Computed values

Task: estimate the MACE-MPA-0 (machine-learned potential) result for HfTi₃C₂N₂ (space group Pmmm) (-0.5% biaxial strain in the (001) plane).
Answer: volume 10.4 Å³/atom

Task: estimate the PET-OMAD-S+D3(BJ) (machine-learned potential) result for Al₆Te₂Se₃S (space group P3m1) (-1% biaxial strain in the (0001) plane).
Answer: volume 24.2 Å³/atom

Q: What does SOGGA give for triclinic CuWO₄ (space group P-1) (+3% uniaxial strain along [001])?
A: The volume is 11.1 Å³/atom.
In experiments on unstrained CuWO4 (P-1), the volume is 11.10 Å³/atom (diffraction).

Task: estimate the PBEsol result for Si₃C₄ (space group C2/m).
Answer: volume 10.0 Å³/atom

Task: estimate the SevenNet-l3i5+D3(BJ) (machine-learned potential) result for KAlZr₂O₆ (space group Pmmm).
Answer: volume 14.7 Å³/atom

Task: estimate the PET-OMAD-S (machine-learned potential) result for B20 RuSi (+2.4% uniaxial strain along [110]).
Answer: volume 13.0 Å³/atom

Q: What does r2SCAN-L give for YPdGa (space group P-62m)?
A: The volume is 19.7 Å³/atom.

Q: What does PET-OMAD-S (machine-learned potential) give for BeZn₃S₃Se (space group P3m1)?
A: The volume is 18.7 Å³/atom.